pyrite-type iron ditelluride by PET-OMat-S (machine-learned potential) → V/N 21 Å³ per atom; vs expt.: FeTe2 (Pnnm): volume 21.44 Å³/atom (diffraction)
Sn5Ge5Si2 (P3m1), As substituting for Ge (site 1 of 5), 1 in 15 by MACE-MPA-0 (machine-learned potential) → substitution energy -0.1 eV